{"compound": "Ni6Cr2P3", "space_group": "Pmmn", "method": "PBE", "magnetic moment per atom [μB/atom]": 0.35}
{"compound": "MnP-type NiSi", "space_group": "Pnma", "system": "P = 5 GPa", "method": "PBEsol", "volume [Å^3/atom]": 11.5, "experimental value": "NiSi (Pnma) at ambient pressure: volume 12.09 Å³/atom (diffraction)"}
{"compound": "ScTaC2", "space_group": "R-3m", "system": "-0.8% biaxial strain in the (0001) plane", "method": "PBEsol", "perpendicular strain ε⊥ along the (0001) normal [%]": 0.463}
{"compound": "MoNiSi", "space_group": "F-43m", "method": "LDA", "remark": "doubtful", "ΔEf [eV atom⁻¹]": -0.02}